First-principles data

r2SCAN run on Zr2WVC4 (zirconium tungsten vanadium carbide) (R3m, #160), (11-20)-oriented surface, 4.7 Å film finished: density of states within about 0.2 eV of the Fermi energy = 0.416 states/eV per atom
r2SCAN run on In3Ga3Al2P8 (indium gallium aluminum phosphide) (Pmm2, #25), silicon substitutional on phosphorus (next to 1 Al, 1 Ga and 2 In), 1 in 16 finished: a-axis length = 3.946 Å, b-axis lattice constant = 7.953 Å, c-axis lattice parameter = 11.42 Å, ⟨d⟩ from the doped site to its 4 NNs = 2.487 Å, change in average atomic volume = 0.523 %
PBEsol run on intermetallic YCu2Zn3 (P6/mmm, #191), gadolinium substitutional on yttrium, 1 in 6 finished: density of states within about 0.4 eV of the Fermi energy = 0.467 states/eV per atom, spin polarization near E_F = -2.57 %, net spin magnetic moment per cell = 7.187 μ_B, maximum site-projected spin moment = 7.033 μ_B
PBEsol run on cubic BaF2, calcium substitutional on barium, 1 in 8 finished: theoretical max. energy gap near E_F = 6.404 eV, theoretical gap between the highest occupied and lowest unoccupied levels = 6.404 eV; vs experiment: undoped BaF2 (Fm-3m): band gap 10.6 eV (probably a direct gap, at 298 K, by two-photon absorption)
r2SCAN run on NbNi4P2 (niobium nickel phosphide) (P42/mnm, #136), (001)-oriented surface, 3.5 Å film finished: E_surf = 2.1 J/m2
r2SCAN run on intermetallic MoCr7 (R-3m, #166), vanadium substitutional on chromium (site 3 of 3), 1 in 28 finished: a-axis length = 8.146 Å, c-axis lattice parameter = 10.00 Å, ⟨d⟩ from the doped site to its 14 NNs = 2.681 Å, change in average atomic volume = 0.413 %
r2SCAN run on intermetallic SrLaCo(001) (Cmcm, #63), 9.8 Å film finished: WF = 2.2 eV
r2SCAN+rVV10 run on Sc5GeSe5 (P-1, #2) finished: density of states within about 0.4 eV of the Fermi energy = 0.244 states/eV per atom
PET-OMat-S (machine-learned potential) run on intermetallic Pd6AlCd (P4/mmm, #123) finished: volume = 16 Å³ per atom
HISS run on AlBP2 (Pmn21), In substituting for Al, 1 in 8 finished: theoretical max. energy gap near E_F = 1.405 eV, theoretical gap between the highest occupied and lowest unoccupied levels = 1.405 eV
r2SCAN+SOC run on SrCa2Ga2 (P4/mbm), La substituting for Sr, 1 in 6 (remark: doubtful: it includes the strain energy of another functional's geometry) finished: substitution energy E_sub = -0.1 eV
LDA run on Ni2CuIn2 (P-3m1), (10-10) surface, 14.3 Å film finished: WF = 4.6 eV
HSE06 run on CdHg4Zn3S8 (cadmium mercury zinc sulfide) (P3m1, #156), neutral vacant mercury site (site 2 of 4), 48-atom cell, from the pure elements (remark: doubtful: it includes the strain energy of another functional's geometry) finished: ΔE_f = 3.2 eV
r2SCAN run on intermetallic Hf3ZrTa4Nb4 (Cm, #8) finished: mass density = 12.33 g cm⁻³, mean NN distance = 2.856 Å, a-axis length = 14.47 Å, b-axis lattice constant = 4.737 Å, c-axis lattice parameter = 8.214 Å, interaxial angle β in the conventional cell = 124.6 deg
TPSS run on intermetallic KNaMg2Bi2 (P4mm, #99), neutral vacant magnesium site, 24-atom cell finished: theoretical gap between the highest occupied and lowest unoccupied levels = 0.000 eV
r2SCAN+rVV10 run on FeTi2O5 (Cmcm), (001) surface, 10.0 Å film finished: ionization energy = 4.1 eV